DFT results

Within optB88-vdW, ZrCuSi2 (space group P4/nmm, tetragonal) (with the lattice vectors of ZrCuGe2) is found to have a N(E) within ~0.2 eV of E_F of 0.452 states/eV per atom.
Zn5SSe2Te2 (space group R3m, rhombohedral) was studied in GGA-PBEsol, where its N(E) within ~0.2 eV of E_F equals 0.250 states/eV per atom.
Within HISS, Mn5Fe (space group P-62m, hexagonal) (+2.25% shear deformation between [11-20] and [1-100]) is found to have a N(E) within ~0.2 eV of E_F of 0.506 states/eV per atom, a strain energy per atom of -83.56 meV/atom and a σ_shear of -13.75 GPa.
Within rev-vdW-DF2, HfZrAg2Cu2Al2 (space group P-4m2, tetragonal) (with the lattice vectors of HfZrPd2Cu2Al2) is found to have a N(E) within ~0.2 eV of E_F of 0.336 states/eV per atom.
MgCd3 (space group I4/mmm, tetragonal) was studied in GGA-PBEsol, where its N(E) within ~0.2 eV of E_F equals 0.357 states/eV per atom, its ħω_p (directional average) equals 9.215 eV, its in-plane Drude plasma frequency equals 9.138 eV, its bare c-axis plasma frequency ω_p,c equals 9.368 eV, its bulk resistivity × MFP, directional mean equals 8.268 10⁻¹⁶ Ω m² and its ab-plane ρ × λ equals 8.450 10⁻¹⁶ Ω m².
Hf3Te (space group Pm-3m) was studied in r2SCAN+SOC, where its N(E) within ~0.2 eV of E_F equals 0.923 states/eV per atom and its mean Fermi velocity ⟨v_F⟩ equals 3.633 10⁵ m/s.
RbAgAsCl6 (space group C2, monoclinic) (with the lattice vectors of KAgAsCl6) was studied in DFT-LDA (remark: doubtful: the average over energy may be far from the value at the Fermi level itself, and can even change the other way), where its N(E) within ~0.2 eV of E_F equals 0.549 states/eV per atom.
Within WC, LaCo (space group R-3m, rhombohedral) is found to have a N(E) within ~0.2 eV of E_F of 1.605 states/eV per atom and a mean Fermi velocity ⟨v_F⟩ of 1.618 10⁵ m/s.
CoRu7 (space group Fm-3m) was studied in HSE, where its N(E) within ~0.2 eV of E_F equals 0.785 states/eV per atom, its isotropic shear modulus μ (Hill approximation) equals 225.5 GPa, its E_VRH equals 555.7 GPa, its elastic constant C11 equals 574.4 GPa, its elastic constant C12 equals 231.2 GPa and its elastic constant C44 equals 270.8 GPa.
Sn2SiC (space group P3m1, trigonal) was studied in vdW-DF-cx (remark: doubtful), where its N(E) within ~0.2 eV of E_F equals 0.403 states/eV per atom.
La2NiTe (space group R-3m, rhombohedral) was studied in GGA-PBEsol, where its N(E) within ~0.2 eV of E_F equals 0.583 states/eV per atom, its mean Fermi velocity ⟨v_F⟩ equals 2.738 10⁵ m/s, its isotropic shear modulus μ (Hill approximation) equals 17.77 GPa, its E_VRH equals 48.44 GPa, its elastic constant C11 equals 81.70 GPa and its elastic constant C12 equals 43.12 GPa.
platinum digermanide (space group Pnnm, orthorhombic) (uniaxial strain ε = +2.4% along [001]) was studied in HSE12, where its N(E) within ~0.2 eV of E_F equals 0.259 states/eV per atom, its strain energy per atom equals 4.083 meV/atom and its σ (uniaxial, tension positive) equals 2.624 GPa.
MoZn8 (space group I4/mmm, tetragonal) (with the lattice vectors of MoPd8) was studied in GGA-PBEsol, where its N(E) within ~0.2 eV of E_F equals 0.475 states/eV per atom.
Ru2CuAl (space group P4mm, tetragonal) (with the lattice vectors of Ag2CuAl) was studied in r²SCAN, where its N(E) within ~0.2 eV of E_F equals 0.588 states/eV per atom, its mean Fermi velocity ⟨v_F⟩ equals 1.954 10⁵ m/s, its ħω_p (directional average) equals 2.441 eV, its in-plane Drude plasma frequency equals 2.665 eV, its bare c-axis plasma frequency ω_p,c equals 1.916 eV and its bulk resistivity × MFP, directional mean equals 37.05 10⁻¹⁶ Ω m².
Within rMS-RPBEl, Ba2MnO3 (space group Immm, orthorhombic) is found to have a N(E) within ~0.2 eV of E_F of 0.130 states/eV per atom, a degree of spin polarisation around E_F of 11.63 % and a largest local magnetic moment (spin contribution) of 3.297 μ_B.
MoPt2 (space group Immm, orthorhombic) (uniaxial strain ε = -0.5% along [100]) was studied in GGA-PBEsol, where its N(E) within ~0.2 eV of E_F equals 0.610 states/eV per atom, its mean Fermi velocity ⟨v_F⟩ equals 5.356 10⁵ m/s, its strain energy per atom equals 0.446 meV/atom and its σ (uniaxial, tension positive) equals -1.986 GPa.
V2Mn3Al (space group Cmmm, orthorhombic) (uniaxial strain ε = +1.6% along [100]) was studied in TM (remark: doubtful), where its N(E) within ~0.2 eV of E_F equals 0.700 states/eV per atom, its degree of spin polarisation around E_F equals 9.12 % and its largest local magnetic moment (spin contribution) equals 2.351 μ_B.
La2CoSn (space group R3m, rhombohedral) (+1.6% biaxial strain parallel to (11-20)) was studied in GGA-PBEsol, where its N(E) within ~0.2 eV of E_F equals 0.920 states/eV per atom, its mean Fermi velocity ⟨v_F⟩ equals 2.400 10⁵ m/s, its strain energy per atom equals 2.515 meV/atom and its average in-plane stress (σ_xx + σ_yy)/2 (tensile > 0) equals 0.986 GPa.
Y2Co2In (space group Immm, orthorhombic) was studied in HSE, where its N(E) within ~0.2 eV of E_F equals 0.334 states/eV per atom, its degree of spin polarisation around E_F equals -7.26 % and its largest local magnetic moment (spin contribution) equals 1.915 μ_B.
Heusler NbCo2Al (space group Fm-3m) (-0.8% biaxial strain in the (001) plane) was studied in rSCAN, where its N(E) within ~0.2 eV of E_F equals 0.212 states/eV per atom, its mean Fermi velocity ⟨v_F⟩ equals 4.453 10⁵ m/s, its degree of spin polarisation around E_F equals 99.98 % and its largest local magnetic moment (spin contribution) equals 1.162 μ_B. Measurements on unstrained NbCo2Al (Fm-3m) find an ordered moment of 0.67 μB (for Co).
Within GGA-PBEsol, Ti2Pt (space group I4/mmm, tetragonal) is found to have a N(E) within ~0.2 eV of E_F of 0.602 states/eV per atom, a mean Fermi velocity ⟨v_F⟩ of 4.672 10⁵ m/s, an isotropic shear modulus μ (Hill approximation) of 79.19 GPa, an E_VRH of 206.7 GPa, an elastic constant C11 of 259.5 GPa and an elastic constant C12 of 145.1 GPa.
AlCu (space group P6/mmm) (-2.4% uniaxial strain along [1-100]) was studied in DFT-LDA, where its N(E) within ~0.2 eV of E_F equals 0.290 states/eV per atom, its strain energy per atom equals 3.927 meV/atom and its σ (uniaxial, tension positive) equals -3.892 GPa.
Within HSE, HfNbV2C4 (space group Pmm2) (on the lattice of HfNbTi2C4) is found to have a N(E) within ~0.2 eV of E_F of 0.308 states/eV per atom.
HfTiAu2 (space group P4mm, tetragonal) was studied in OFR2, where its N(E) within ~0.2 eV of E_F equals 0.508 states/eV per atom and its mean Fermi velocity ⟨v_F⟩ equals 4.435 10⁵ m/s.
Within DFT-LDA, Ti3Mn (space group Immm, orthorhombic) is found to have a N(E) within ~0.2 eV of E_F of 0.978 states/eV per atom and a mean Fermi velocity ⟨v_F⟩ of 2.786 10⁵ m/s.
Within OFR2, LiMgIrSn (space group F-43m, cubic) is found to have a N(E) within ~0.2 eV of E_F of 0.411 states/eV per atom and a mean Fermi velocity ⟨v_F⟩ of 7.675 10⁵ m/s.
Within GGA-PBEsol, Zr2InN (space group R3m, rhombohedral) is found to have a N(E) within ~0.2 eV of E_F of 0.440 states/eV per atom, a mean Fermi velocity ⟨v_F⟩ of 3.832 10⁵ m/s, an isotropic shear modulus μ (Hill approximation) of 84.80 GPa, an E_VRH of 212.3 GPa, an elastic constant C11 of 258.3 GPa and an elastic constant C12 of 73.60 GPa.
ScIrGa2 (space group Cmcm, orthorhombic) was studied in HSE, where its N(E) within ~0.2 eV of E_F equals 0.454 states/eV per atom.
Within r2SCAN-L, LaPd2Au4 (space group I4/mmm, tetragonal) is found to have a N(E) within ~0.2 eV of E_F of 0.385 states/eV per atom.
Zr2CN (space group P63/mmc, hexagonal) (with the lattice vectors of Nb2CN) was studied in HSE, where its N(E) within ~0.2 eV of E_F equals 0.267 states/eV per atom.
BaPdAlGa (space group R3m, rhombohedral) (with the lattice vectors of BaPdZnGa) was studied in DFT-LDA, where its N(E) within ~0.2 eV of E_F equals 0.730 states/eV per atom and its mean Fermi velocity ⟨v_F⟩ equals 3.709 10⁵ m/s.
ZrHfN2 (space group Pmmn) was studied in r2SCAN+D3(BJ), where its N(E) within ~0.2 eV of E_F equals 0.298 states/eV per atom.